crystal; space group; lab value; theory; remark; result
orthorhombic Zn2MgO3; Imm2, no. 44; Zn2MgO3 (alloy, P63mc): band gap 3.99 eV (film, optical transmission); HSE; -; "computed smallest direct band-gap energy E_g,dir 3.21 eV; computed band gap in the presence of spin-orbit coupling 3.20 eV"
monoclinic TaCeO4; P21/c, no. 14; -; r2SCAN+U; -; "computed smallest direct band-gap energy E_g,dir 1.16 eV; computed band gap in the presence of spin-orbit coupling 1.09 eV"
RbNaAl2Br8; R-3; -; HSE; -; "computed smallest direct band-gap energy E_g,dir 5.59 eV; computed band gap in the presence of spin-orbit coupling 5.44 eV; computed direct band gap with SOC 5.44 eV"
trigonal Ca3Sb2; P-3m1, no. 164; -; HSE; -; "computed smallest direct band-gap energy E_g,dir 1.94 eV; computed band gap in the presence of spin-orbit coupling 1.28 eV; computed direct band gap with SOC 1.90 eV"
AlGeTe3; P-31m; -; HSE; -; "computed smallest direct band-gap energy E_g,dir 1.78 eV; computed band gap in the presence of spin-orbit coupling 1.39 eV; computed direct band gap with SOC 1.47 eV"
CoSnO3; R3c; -; HSE; -; "computed smallest direct band-gap energy E_g,dir 2.40 eV; computed band gap in the presence of spin-orbit coupling 2.28 eV"
monoclinic C22H18O6; C2, no. 5; -; HSE; -; "computed smallest direct band-gap energy E_g,dir 3.21 eV; computed band gap in the presence of spin-orbit coupling 3.21 eV"
tetragonal AgCs5O2Te; P4/mmm, no. 123; -; r2SCAN+rVV10; -; "computed smallest direct band-gap energy E_g,dir 1.29 eV; computed band gap in the presence of spin-orbit coupling 1.25 eV"
K3TlIn2Br6; C2/m; -; HSE; -; "computed smallest direct band-gap energy E_g,dir 3.51 eV; computed band gap in the presence of spin-orbit coupling 3.41 eV; computed direct band gap with SOC 3.41 eV"
orthorhombic TaNd3O7; C2221, no. 20; -; HSE; 4f levels left out; "computed smallest direct band-gap energy E_g,dir 5.38 eV; computed band gap in the presence of spin-orbit coupling 5.03 eV; computed direct band gap with SOC 5.26 eV"
monoclinic FeAgCl5; C2/c, no. 15; -; HSE; -; computed smallest direct band-gap energy E_g,dir 0.99 eV
orthorhombic Zr2CdTeO8; Cmmm, no. 65; -; HSE; -; "computed smallest direct band-gap energy E_g,dir 4.01 eV; computed band gap in the presence of spin-orbit coupling 3.80 eV; computed direct band gap with SOC 4.01 eV"
CoGeO3; R-3; -; HSE; -; computed smallest direct band-gap energy E_g,dir 3.97 eV
InNaGe2O6 pyroxene; -; -; GW (G0W0 from r2SCAN); -; "computed smallest direct band-gap energy E_g,dir 5.53 eV; quasi-particle pole strength at the valence band top 0.78; CBM quasiparticle weight Z 0.84; computed band gap in the presence of spin-orbit coupling 5.31 eV; computed direct band gap with SOC 5.54 eV"
HgGaTeCl; P3m1; -; HSE; -; "computed smallest direct band-gap energy E_g,dir 2.45 eV; computed band gap in the presence of spin-orbit coupling 2.17 eV; computed direct band gap with SOC 2.40 eV"
tetragonal Be2SrN2; I4/mcm, no. 140; -; HSE; -; "computed smallest direct band-gap energy E_g,dir 3.19 eV; computed band gap in the presence of spin-orbit coupling 3.06 eV"
triclinic C10H9NO2Se; P-1, no. 2; -; r2SCAN+rVV10; -; computed smallest direct band-gap energy E_g,dir 2.60 eV
KScPuBr6; P-31c; -; r2SCAN+rVV10; -; "computed smallest direct band-gap energy E_g,dir 0.20 eV; computed band gap in the presence of spin-orbit coupling 0.00 eV"
monoclinic PdNaBr5; C2/c, no. 15; -; HSE; -; "computed smallest direct band-gap energy E_g,dir 0.54 eV; computed band gap in the presence of spin-orbit coupling 0.39 eV; computed direct band gap with SOC 0.48 eV"
La4CuO7; C2/m; -; HSE; -; computed smallest direct band-gap energy E_g,dir 3.35 eV
trigonal CePbTlBr6; P-31c, no. 163; -; r2SCAN+U; -; "computed smallest direct band-gap energy E_g,dir 2.14 eV; computed band gap in the presence of spin-orbit coupling 2.05 eV"
ThOSe; P4/nmm; band gap 1.65 eV (single crystal, single-crystal optical absorption); HSE; -; "computed smallest direct band-gap energy E_g,dir 1.61 eV; computed band gap in the presence of spin-orbit coupling 1.36 eV; computed direct band gap with SOC 1.36 eV"
tetragonal Np2BaRb2O7; I4/mmm, no. 139; -; r²SCAN; -; "computed smallest direct band-gap energy E_g,dir 0.88 eV; computed band gap in the presence of spin-orbit coupling 0.42 eV"
monoclinic Mn3O5B; P2/m, no. 10; -; r2SCAN+U; -; computed smallest direct band-gap energy E_g,dir 0.13 eV
hexagonal ScB3F12; P63/m, no. 176; -; HSE; -; "computed smallest direct band-gap energy E_g,dir 7.88 eV; computed band gap in the presence of spin-orbit coupling 7.84 eV"
rhombohedral SnZrO3; R-3, no. 148; -; HSE; -; "computed smallest direct band-gap energy E_g,dir 3.80 eV; computed band gap in the presence of spin-orbit coupling 2.92 eV; computed direct band gap with SOC 3.71 eV"
rhombohedral AmRb2Te3O12; R-3m, no. 166; -; r²SCAN; -; "computed smallest direct band-gap energy E_g,dir 1.23 eV; computed band gap in the presence of spin-orbit coupling 0.67 eV"
K3P; P63/mmc; -; r2SCAN+rVV10; -; computed smallest direct band-gap energy E_g,dir 0.69 eV
monoclinic Gd2GeO5; P21/c, no. 14; -; HSE; -; computed smallest direct band-gap energy E_g,dir 5.63 eV
orthorhombic ZrZnCs2S4; Fddd, no. 70; -; HSE; -; "computed smallest direct band-gap energy E_g,dir 4.07 eV; computed band gap in the presence of spin-orbit coupling 4.07 eV"
trigonal ScLi3F6; P-3c1, no. 165; -; HSE; -; "computed smallest direct band-gap energy E_g,dir 9.35 eV; computed band gap in the presence of spin-orbit coupling 9.35 eV"
trigonal Nb4Mn6MgO18; P3, no. 143; -; HSE; -; computed smallest direct band-gap energy E_g,dir 1.35 eV